Calculated properties

HSE06 predicts that TaO (P4/nmm) (+2.4% uniaxial strain along [001]) has a density of states within about 0.2 eV of the Fermi level of 0.527 states/eV per atom and a mean Fermi velocity of 4.440 10⁵ m/s. PET-OMat-S (machine-learned potential) gives CaCrMnP2 (I-4m2) a formation energy of -0.74 eV/atom. LAK gives Bi4SOSe2Cl4 (Cm) (remark: doubtful: it includes the strain energy of another functional's geometry) a formation energy of -0.87 eV/atom. Stillinger-Weber (force field) gives ZnHgSe2 (Cm) a shear modulus (Hill average) of 22.41 GPa, a Young's modulus (Hill average) of 59.61 GPa, a highest zone-centre vibration of the computed cell of 313.8 cm⁻¹, an energy of mixing from ZnSe and HgSe in the P63mc structure of 15.83 meV/atom, a Poisson's ratio (Hill average) of 0.330 and a longitudinal speed of sound in a polycrystal of 3.566 km/s. LDA gives Ti6Ga2O (P-3m1) a formation energy of -1.05 eV/atom. revPBE0 predicts that rock-salt GaN (Fm-3m) (remark: doubtful: it includes the strain energy of another functional's geometry) has an energy relative to the wurtzite structure of 500.1 meV/atom. SevenNet-0 (machine-learned potential) gives SnO2 (Pnma) a formation energy of -1.55 eV/atom. As measured, SnO2 (tetragonal, P42/mnm) has a formation enthalpy of -2.006 eV/atom (298 K). HSE06 predicts that MnGa2O4 (I-4) has a calculated band gap of 2.74 eV. PBEsol+DMFT predicts that Ti2Cd (I4/mmm) has a largest lasting moment of a d shell in the paramagnet of 0.121 μB, a largest instantaneous moment of a d shell of 1.698 μB and a mass enhancement of the quasiparticles of 1.197. r2SCAN gives PoAl2S4 (I4/m) a mean electronic relative permittivity of 5.854, a long-wavelength refractive index (mean over directions) of 2.419 and a birefringence (extraordinary less ordinary index) of -0.455. PBEsol gives Na2SnGeTe4 (Fmm2) a lowest optical phonon at the zone centre (negative if imaginary) of 14.33 cm⁻¹. PBEsol gives B1 ZrN (+1.2% uniaxial strain along [001]) a density of states within about 0.2 eV of the Fermi level of 0.330 states/eV per atom, a mean Fermi velocity of 10.17 10⁵ m/s, a Drude plasma energy (mean over directions) of 8.854 eV, a Drude plasma energy (in the basal plane) of 8.891 eV, a Drude plasma energy (along c) of 8.779 eV and a resistivity times mean free path, ρλ (mean over directions) of 6.645 10⁻¹⁶ Ω m². Experimentally, ZrN (Fm-3m) has a plasma energy of 8.07 eV (at room temperature, by spectroscopic ellipsometry, on an epitaxial film) and a plasma energy of 8.07 eV (film, 295 K, Drude-Lorentz fit to published optical spectra). SOGGA gives Ta3HfC4 (Pmmm) a formation energy of -0.78 eV/atom. PET-OMAD-S (machine-learned potential) predicts that TiCuGa2 (P4/mmm) has a bulk modulus of 113 GPa. MACE-MPA-0 (machine-learned potential) gives SrNiAgZn (R3m) a shear modulus (Hill average) of 21.35 GPa, a Young's modulus (Hill average) of 55.30 GPa, an elastic constant C11 of 93.35 GPa, an elastic constant C12 of 38.24 GPa, an elastic constant C13 of 21.98 GPa and an elastic constant C33 of 65.22 GPa. PBEsol predicts that CdHgC4N4SeS3 (P1) has a mean electronic relative permittivity of 3.461 and a long-wavelength refractive index (mean over directions) of 1.860.